First-principles data

zinc-blende GaAs (F-43m) (-3% biaxial strain in the (001) plane) was studied in GW (G0W0 from PBEsol), where its calculated smallest direct gap equals 0.993 eV. Experimentally, unstrained GaAs (F-43m) has a band gap of 1.5 eV (0 K).
Within HSE06@PBE, SiGe (Cm) (+1.5% shear strain between [001] and [010]) is found to have a calculated smallest direct gap of 1.050 eV.
Within DFT-PBEsol, tetragonal PbAl₂HfO₆ (#121) is found to have a calculated smallest direct gap of 3.328 eV.
A 2D slab of Hf₂TiS₆ was studied in DFT-HSE06, where its calculated smallest direct gap equals 1.428 eV.
Within PBE+D3(BJ), beta-Si3N4 (P63/m) (started as P63) is found to have a calculated smallest direct gap of 4.517 eV. Experiment gives Si3N4 (Fd-3m) a band gap of 4.85 eV (powder, soft X-ray emission and absorption).
A 2D slab of ZrSeTe was studied in DFT-HSE06, where its calculated smallest direct gap equals 1.209 eV.
Within PBE0@PBE, a 2D slab of PbI₂ (biaxial strain ε∥ = +2%) is found to have a calculated smallest direct gap of 4.267 eV.
monoclinic ordered W₀.₂₅Mo₀.₇₅Se₀.₅Te₁.₅ (#6) ((001) biaxial strain, ε = +1%) was studied in HSE06@PBE, where its calculated smallest direct gap equals 1.329 eV.
Within DFT-HSE06, monoclinic ordered SnS₀.₅Te₀.₂₅Se₀.₂₅ (#6) is found to have a calculated smallest direct gap of 1.083 eV.
Within DFT (LDA), tetragonal ordered Mg₀.₅Zn₀.₅Cl₂ (#115) (ε_[110] = -1%, uniaxial) is found to have a calculated smallest direct gap of 3.859 eV.
tetragonal Cu₂CN₂ (#139) was studied in B3LYP, where its calculated smallest direct gap equals 3.397 eV.
Within DFT-HSE06, SnZnO2 (C2/m) is found to have a calculated smallest direct gap of 2.037 eV.